Calculated properties

| crystal | space group | case | functional | remark | CBM effective mass [m₀] | experimental value |
|---|---|---|---|---|---|---|
| Pb6SSe3Te2 | P3m1 | - | DFT-PBE | doubtful | 0.12 | - |
| La2GaAlO6 | C2/m | -1% biaxial strain in the (001) plane | DFT (LDA) | - | 0.68 | - |
| SnZrSi2O8 | No. 6 | - | DFT-PBEsol | - | 0.57 | - |
| NaPS3 | No. 12 | - | mBJ | - | 2.09 | - |
| MoWO6 | No. 63 | Cmcm chemical order, 100% hetero-pairs | DFT-PBEsol | doubtful: the gap is so narrow that the bands may be inverted | 0.24 | - |
| SnCd3Se3Te | No. 156 | - | DFT-PBEsol | - | 0.11 | - |
| Sr2SeSO2 | No. 9 | (001) in-plane biaxial strain of +1% | DFT-PBEsol | - | 0.76 | - |
| ZnPbSSe | No. 156 | - | DFT (LDA) | - | 0.64 | - |
| spinel CdIn2O4 | Fd-3m | - | DFT-PBEsol | - | 0.14 | - |
| rock salt ZnO | No. 225 | (001) in-plane biaxial strain of +1.6% | WC | - | 0.18 | unstrained ZnO (P63mc): electron mass 0.3 m_e |
| Ge2Si | P3m1 | +0.75% uniaxial strain along [11-20] | DFT-PBEsol | doubtful: the gap is so narrow that the bands may be inverted | 0.30 | - |
| novgorodovaite (CaCH2O3Cl) | - | (001)-plane biaxial strain: -1.5%, cell clamped out of plane | DFT-PBEsol | doubtful | 3.02 | - |